Calculated properties

| crystal | space group | case | theory | remark | result | measured |
|---|---|---|---|---|---|---|
| InGaP2 | P3m1 | - | GFN1-xTB (tight binding) | - | volume 24 Å³/atom | - |
| ScPtSn2 | P4/mmm | - | GGA-PBEsol | - | volume 20 Å³/atom | - |
| niobium arsenide | I41md, no. 109 | with the lattice vectors of NbP | GGA-PBEsol | - | shear modulus (Hill average) 112.3 GPa; Young's modulus (Hill average) 296.1 GPa; elastic constant C11 413.0 GPa; elastic constant C12 251.2 GPa; elastic constant C13 207.6 GPa; elastic constant C33 318.2 GPa | - |
| ordered Ta0.2Nb0.8N | P-6m2, no. 187 | - | GGA-PBE | doubtful: it includes the strain energy of another functional's geometry | formation energy -1.2 eV/atom | - |
| Sc2InGa2N5 | Immm, no. 71 | with the lattice vectors of Sc2InAl2N5 | GGA-PBEsol | - | mean electron effective mass 0.52 m_e | - |
| ordered Ta0.5Nb0.5Bi | Imm2, no. 44 | - | r²SCAN | - | bulk modulus 121 GPa | - |
| PdIn | Pm-3m, no. 221 | at 6 gigapascals | GGA-PBE | - | theoretical band gap 0.0 eV | PdIn (B2, Pm-3m) at ambient pressure: band gap = 0 eV (a metal, no gap) |
| WMoO2S2 | P-6m2, no. 187 | +2% biaxial strain parallel to (0001), zero out-of-plane strain | PBE+D3(BJ) | - | mean distance to the nearest neighbour 2.247 Å; shortest distance from S to its first shell of neighbours 2.387 Å; longest distance from S to its first shell of neighbours 2.387 Å | - |
| Mg3ZnS3Se | Pm | - | PBE0 | - | theoretical smallest direct gap 4.450 eV | - |
| WSO6 | P4/mmm | - | PET-OMAD-S (machine-learned potential) | - | lowest optical phonon at the zone centre (negative if imaginary) -710.5 cm⁻¹ | - |
| beta-silver bismuth selenide | - | - | PET-OMat-S (machine-learned potential) | - | volume 25 Å³/atom | volume = 24.77 Å³/atom (diffraction) |
| Sc6Cr2CN | Fm-3m, no. 225 | - | GGA-PBE | - | formation energy -0.3 eV/atom | - |
| ZnHgSTe | Pmm2, no. 25 | applied [100]–[001] shear of +3% | PET-OMat-S+D3(BJ) (machine-learned potential) | - | energy relative to the unstrained cell 1.883 meV/atom; shear stress 0.723 GPa | - |
| YBa2Cu3O7 | Pmmm, no. 47 | +2% axial strain in the [100] direction | PET-MAD-S 1.6 (machine-learned potential) | - | volume 13 Å³/atom | unstrained YBa2Cu3O7 (Pmmm): volume = 13.24 Å³/atom (diffraction) |
| Mg3Al2N4 | C2/c | - | GGA-PBE | - | lattice constant a 9.996 Å; lattice constant b 7.261 Å; lattice constant c 5.482 Å; density 3.053 g/cm³; mean distance to the nearest neighbour 1.985 Å; β of the conventional cell 90.32 ° | Mg3Al2N4 (hexagonal): density = 3.05 g/cm³ |
| YSc3InN5 | R3m | - | PET-OMat-S (machine-learned potential) | - | formation energy -1.5 eV/atom | - |